Simulation summary

crystal	space group	system	functional	remark	result	experiment
Al3CoTi2	Pmm2, No. 25	neutral aluminum vacancy (VAl) (site 5 of 6), 48-atom simulation cell, with respect to the elemental phases	MACE-MPA-0 (machine-learned potential)	-	defect formation energy 2.49 eV	-
Ti2Hf(100) surface	C2/m, No. 12	d_slab = 21.2 Å	MACE-MPA-0 (machine-learned potential)	-	surface energy 1.96 J/m²	-
zinc-blende boron nitride(110) surface	-	d_slab = 5.1 Å	DFT (PBEsol)	-	electron affinity 4.06 eV	BN (cubic, F-43m): electron affinity -0.3 eV
ordered Ga0.5Al0.5N(11-20) surface	P3m1, No. 156	d_slab = 4.7 Å	DFT (PBEsol)	-	mean distance to the nearest neighbour 1.844 Å; distance between the film's outermost nuclei 3.244 Å; shortest distance between two atoms 1.802 Å	-
Pb6S5Se(100) surface	C2/m, No. 12	d_slab = 12.8 Å	RPBE	-	electron affinity 3.20 eV	-
AgPd2AuSn2	P-3m1	-	DFT (PBEsol)	without LO-TO splitting	top optical phonon 171 cm⁻¹	-
Pt3NiGeSi3	Pm, No. 6	-	DFT (PBE)	-	mean distance from Ni to its 10 nearest neighbours 2.613 Å; mean distance from Pt to its 10 nearest neighbours 2.692 Å	-
dinickel phosphide (Ni2P)	P31m, No. 157	neutral phosphorus antisite on the nickel site (PNi) (11-fold site), supercell of 27 atoms	DFT (PBE)	-	density of states within about 0.4 eV of the Fermi level 0.560 states/eV per atom	-
SnVNb2(010) surface	Ama2, No. 40	d_slab = 7.3 Å	r2SCAN meta-GGA	-	surface energy 2.15 J/m²	-
4H-ZnSe	P63mc	-	HSE06@PBE	-	theoretical band gap 2.34 eV	ZnSe (F-43m): band gap 2.67 eV (300 K, direct)
trigonal Te	P3121	(10-11) surface, 14.8 Å film	r2SCAN meta-GGA	-	work function 5.36 eV	Te (P3121): work function 4.95 eV
Al2PSb	R3m	-	PET-MAD-S 1.6 (machine-learned potential)	-	volume 24.8 Å³ per atom	-
GaPt	P2_13, No. 198	-	DFT (PBE)	-	volume 15.4 Å³ per atom	-
yttrium orthoaluminate (YAlO3)	R32, No. 155	substitutional nitrogen impurity at the oxygen site (NO) (next to 2 Al and 2 Y), doped with 8.33% nitrogen	r2SCAN meta-GGA	doubtful	largest spin moment on one atom 0.530 μB	-
CuPt-ordered GaAs0.5Sb0.5(11-20) surface	-	d_slab = 10.4 Å	r2SCAN meta-GGA	-	electron affinity 4.12 eV	-
IrAlNb6	Pm-3, No. 200	-	DFT (PBEsol)	-	longitudinal speed of sound in a polycrystal 5.874 km/s; transverse speed of sound in a polycrystal 3.150 km/s; elastic Debye temperature 408.9 K	-